{"formula": "InS", "case": "sheet", "xc": "HSE06@PBE", "IP [eV]": 6.94}
{"formula": "BN", "case": "two-dimensional structure, two layers, turned 180°, N over B", "xc": "r²SCAN+rVV10", "E_vac − E_CBM [eV]": 1.01}
{"formula": "HfZr₃N₄", "sg": "Cmmm", "xc": "MACE-MPA-0 (machine-learned potential)", "formation enthalpy [eV atom⁻¹]": -1.77}
{"formula": "Pb₂Sn₂S₂TeSe", "sg": "Pm", "case": "1 + 1 superlattice", "xc": "DFT-PBE", "remark": "doubtful: the gap is so narrow that the bands may be inverted", "electron band mass [m0]": 0.29}
{"formula": "HgZnSTe", "sg": "P3m1", "xc": "SevenNet-0 (machine-learned potential)", "volume per atom [A^3/atom]": 28.5}
{"formula": "HfMoN₂", "sg": "P6̄m2", "xc": "PET-MAD-S 1.6 (machine-learned potential)", "volume per atom [A^3/atom]": 10.6}
{"formula": "SnSe₂", "sg": "I4̄2d", "xc": "SevenNet-l3i5 (machine-learned potential)", "volume per atom [A^3/atom]": 34.3, "measured": "SnSe2 (P-3m1): volume 25.73 Å³/atom (diffraction)"}
{"formula": "Fe4MnPtPd2", "sg": "Pmmm", "case": "1 + 1 superlattice", "xc": "revPBE", "magnetic moment per atom [Bohr magnetons per atom]": 1.91}